First-principles data

When NY3 (P63/mmc) is calculated with r2SCAN, the average volume per atom is 24.1 A^3/atom.
We ran r2SCAN on In3Rh4Zr (I4/mmm) and found that its average volume per atom is 16.7 A^3/atom.
We ran r²SCAN+U on NiMoO3 (P1) and found that its average volume per atom is 11.2 A^3/atom.
We ran r2SCAN on CoNiPd2 (P-6m2) and found that its average volume per atom is 13.1 A^3/atom.
When SiO (C2) is calculated with r2SCAN, the average volume per atom is 14.9 A^3/atom.
When CrRb2Te2 (Cmce) is calculated with r²SCAN+rVV10, the average volume per atom is 35.2 A^3/atom.
When As2Co2Mn (I4/mmm) is calculated with r²SCAN+rVV10, the average volume per atom is 15.2 A^3/atom.
We ran r2SCAN on TiNb2Al (R-3m) and found that its average volume per atom is 17.1 A^3/atom.
We ran r²SCAN+rVV10 on BiZn2RhO5 (Cm) and found that its average volume per atom is 12.0 A^3/atom.
When In2PdSe6Si (P1) is calculated with r²SCAN+rVV10, the average volume per atom is 25.2 A^3/atom.
When As2Cr2Cu (Immm) is calculated with r²SCAN+rVV10, the average volume per atom is 15.4 A^3/atom.
When Zn5CN2 (P1) is calculated with r²SCAN+rVV10, the average volume per atom is 13.6 A^3/atom.
When Fe5PdSb4 (Cm) is calculated with r2SCAN, the average volume per atom is 17.9 A^3/atom.
When Ni2O6RuSn (P21/m) is calculated with r²SCAN+U+rVV10, the average volume per atom is 10.5 A^3/atom.
When MgAlON (P4/mmm) is calculated with r2SCAN, the average volume per atom is 8.7 A^3/atom.
We ran r2SCAN on FeS (C2/c) and found that its average volume per atom is 14.9 A^3/atom. Measurements on FeS (P-62c) find a volume of 15.09 Å³/atom (diffraction).